Simulation summary

When ordered Mg₀.₇₅Cd₀.₂₅S₀.₂₅Se₀.₂₅Te₀.₅ in Cm is calculated with r2SCAN0+SOC, the volume is 29.0 A^3/atom.
We ran r2SCAN on Ba2 Rh2 Zn1 in R-3m (-2.4% biaxial strain in the (0001) plane, other dimensions held) and found that its mean NN distance is 2.651 Å, its shortest Rh nearest-neighbour distance is 2.551 Å and its maximum first-shell Rh–neighbour separation r_max is 2.801 Å.
We ran HSE06 on ordered Cd₀.₆Zn₀.₄Se₀.₄Te₀.₆ in Imm2 and found that its calculated bandgap energy is 1.45 eV.
We ran r2SCAN-L on B1 Pt1 in I4₁/amd and found that its volume is 11.2 A^3/atom. In experiments on B1 Pt1 (P63/mmc), the volume is 9.91 Å³/atom (diffraction).
We ran TPSSh on C4 K1 N3 in P-1 and found that its calculated bandgap energy is 4.82 eV.
When Mo2 Si4 Ti1 W1 in Pmm2 is calculated with HSE12, the volume is 14.6 A^3/atom.
When Cs2Al2P2S in C2/m (+2% biaxial strain in the (001) plane) is calculated with HSE06 (remark: without LO-TO splitting), the highest phonon wavenumber at q = 0 (without LO–TO splitting) is 422 cm-1.
When ordered CdGe₀.₅Si₀.₅As₂ in I-4 (at 6 GPa) is calculated with DD-r2SCANH, the calculated direct gap E_g,dir is 1.491 eV.
When ordered Ta₀.₅Nb₀.₅TiC in P3m1 is calculated with LDA, the density of states N(E) averaged over approximately E_F ± 0.2 eV is 0.996 states/eV per atom.
When Au2 Ga1 in P6₃/mmc is calculated with PBEsol, the volume is 18.5 A^3/atom. Measurements on Au2 Ga1 (Cmc21) find a volume of 16.81 Å³/atom (diffraction).
When ordered Ta₁.₅Nb₂.₅Pt in Amm2 is calculated with PBEsol, the density of states N(E) averaged over approximately E_F ± 0.2 eV is 1.068 states/eV per atom.
When ordered Ba₀.₅Ca₀.₅Cu₂Si₂N in Cmmm is calculated with LDA, the density of states N(E) averaged over approximately E_F ± 0.4 eV is 0.304 states/eV per atom.
We ran PET-MAD-S 1.6 (machine-learned potential) on Ge1 Ti1 V1 in P4/nmm and found that its formation energy per atom is -0.65 eV per atom.
When Co1 Cr1 Mn2 Ta2 in C2/m is calculated with r2SCAN+rVV10, the density of states N(E) averaged over approximately E_F ± 0.2 eV is 1.203 states/eV per atom.
We ran r2SCAN on CsIS2O in Cm and found that its volume is 30.2 A^3/atom.
When Ge1 In1 K1 O6 Si1 in C2 is calculated with r2SCAN+D3(BJ) (remark: doubtful: it includes the strain energy of another functional's geometry), the alloy formation enthalpy from the C2/c parent compounds KInGe₂O₆ and KInSi₂O₆ is 4.108 meV atom⁻¹.